| Formula | Symmetry | Case | measured | Method | Volume [Å³/atom] |
|---|---|---|---|---|---|
| Ga2AlN3 | Cm | +0.75% biaxial strain in the (001) plane | - | MACE-MPA-0 (machine-learned potential) | 11 |
| MnFePd₂ | I4̄m2 | - | - | DFT-PBE | 14 |
| Lu3CuS3Te2 | P-62m | - | - | DFT (LDA) | 34 |
| CaCd₂P₂ | P3̄m1 | pressurized to 1.5 GPa | CaCd2P2 (P-3m1) at ambient pressure: volume 22.28 Å³/atom (diffraction) | DFT-PBEsol | 21 |
| CdHgS2 | Cm | -0.5% uniaxial strain along [100] | - | DFT-PBEsol | 25 |
| TaMoSe₄ | P6̄m2 | - | - | rev-vdW-DF2 | 21 |
| CrB-type NiB | - | - | volume 8.02 Å³/atom (diffraction) | MACE-MPA-0 (machine-learned potential) | 8 |
| SrMnNO₂ | P4/mmm | - | - | DFT-PBE | 12 |
| Nb₂Pt₃Co₃ | P4̄m2 | - | - | MACE-MPA-0 (machine-learned potential) | 14 |
| Sn2GeSi | P-4m2 | - | - | DFT-PBEsol | 28 |
| D022 TaAl3 | I4/mmm | - | volume 15.75 Å³/atom (293 K, diffraction) | EAM (force field) | 17 |
| 4H-SiC | P63mc | - | SiC (R3m): volume 10.35 Å³/atom (diffraction) | DFT-PBEsol | 10 |